DFT results

When Cs4Pb4I7Cl5 in Pm is calculated with DFT (LDA) (remark: doubtful: it includes the strain energy of another functional's geometry), the formation energy referenced to the Pnma phases of CsPbI3 and CsPbCl3 is 36.23 meV/atom.
When Mg2Cd3SeTe4(11-20) surface in R3m (9.0-Å-thick slab) is calculated with hybrid DFT (HSE06), the theoretical bandgap is 2.5 eV.
We ran DFT (r2SCAN) on ordered Sr0.25Ca0.75Cu(11-20) surface in P3m1 (10.4-Å-thick slab) and found that its E_vac − E_F is 3.0 eV.
When Ag8Sb(100) surface in I4/mmm (4.3-Å-thick slab) is calculated with PET-OMat-S (machine-learned potential), the surface energy γ is 0.8 J m⁻².
When a neutral Cu vacancy in RuCuAl4 in P4/mmm (under +0.75% of biaxial strain in the (001) plane, 24-atom cell, from the pure elements) is calculated with PET-MAD-S 1.6 (machine-learned potential), the E_form is 1.1 eV.
We ran HSE06+D3(BJ) on Sb2SSe2 in C2/m and found that its theoretical bandgap is 0.3 eV. In experiments on Sb2SSe2 (alloy, Pnma), the band gap is 1.25 eV (nanostructure, optical absorption).
When Fe2CoGe in F-43m is calculated with vdW-DF2, the mean density of states in a window of roughly ±0.4 eV centred on E_F is 0.730 states/eV per atom, the spin polarization ratio near the Fermi energy is -5.55 % and the largest atomic spin magnetic moment is 2.629 Bohr magnetons.
We ran PET-OMat-S (machine-learned potential) on W8Ge2GaSi13 in Imm2 (dopants on mutually distant sites) and found that its pair interaction energy E_int (negative values indicate attraction) is 0.179 eV.
We ran DFT (r2SCAN) on a substitutional iron atom (Fe_Sn) in gray tin (elemental tin) (x_Fe = 6.25%) and found that its cell parameter a is 6.501 Å, its average bond length at the dopant site (4 nearest neighbors) is 2.663 Å and its volumetric strain based on volume per atom is -2.941 %.
We ran r²SCAN+SOC on a gallium-on-lead substitution (Ga_Pb) (next to 1 S and 5 Te) in Pb6STe5 in P-1 (site fraction 1/12) (remark: doubtful: it includes the strain energy of another functional's geometry) and found that its energy of substitution is 0.6 eV.
When VSn2S6 in R-3 is calculated with r²SCAN+D3(BJ), the formation enthalpy is -0.7 eV/atom.
When Cu3Au-type MnNi3 is calculated with PBEsol+SOC, the theoretical bandgap is 0.0 eV. Experimentally, it has a band gap of 0 eV (ordered fcc, metallic, no gap).
When a neutral copper-on-palladium antisite defect (Cu_Pd) in PdAu6Cu in P4/mmm (32-atom supercell, referenced to the pure elements) is calculated with SevenNet-0 (machine-learned potential), the E_form is 0.3 eV.
We ran DFT (PBEsol) on a neutral native sodium interstitial (Na_i) in O3-sodium titanium disulfide in R-3m (28-atom supercell, referenced to the pure elements) and found that its E_form is 1.9 eV.
When In2Ga2PAs3 in Pm is calculated with DFT (r2SCAN), the cell parameter a is 5.826 Å, the lattice parameter b is 4.108 Å and the unit-cell parameter c is 8.279 Å.
When ordered Hg0.5Zn0.5S in Pmn21 is calculated with MS1, the directional harmonic mean hole mass ⟨1/m_h*⟩⁻¹ is 0.289 m₀.
When B3PAsSb(010) surface in Cm (8.5-Å-thick slab) is calculated with PBEsol+D3(BJ) (remark: doubtful: it includes the strain energy of another functional's geometry), the surface energy γ is 2.0 J m⁻².
When a neutral Zr-on-Ca antisite in Ca6ZrSe8 in Fm-3m (30-atom cell, from the pure elements) is calculated with DFT (r2SCAN), the E_form is 2.6 eV.
We ran hybrid DFT (HSE06) on CuIrPt2Ni4Al8 in C2/m and found that its cell volume per atom is 13 A^3/atom.
When BaSr2Mg3O6 in C2 is calculated with HSEsol, the bulk elastic modulus is 94 GPa.
When a (0001) film of NiCu2Al2 (about 10 Å thick (on the ordered crystal's own axes), with Mg for the outermost Al) is calculated with hybrid DFT (HSE06), the total magnetic moment per atom is 0.2 μB per atom.
When Co substituting for Cr (site 2 of 2) in SrYCr2O8 in I-4m2 (1 in 6) is calculated with DFT (PBEsol), the mean density of states in a window of roughly ±0.4 eV centred on E_F is 0.479 states/eV per atom, the spin polarization ratio near the Fermi energy is -13.46 %, the M_tot per cell is 4.112 Bohr magnetons and the largest atomic spin magnetic moment is 2.807 Bohr magnetons.
We ran mBJ on an antimony-on-zinc substitution (Sb_Zn) (site 2 of 5) in 15R-zinc monosulfide (x_Sb = 5%) and found that its M_tot per cell is 1 Bohr magnetons and its largest atomic spin magnetic moment is 0.305 Bohr magnetons.
When the (010) surface of Sr2YSbO6 in P21/c (5.9 Å film) is calculated with HISS+SOC, the theoretical lowest direct bandgap is 4.588 eV.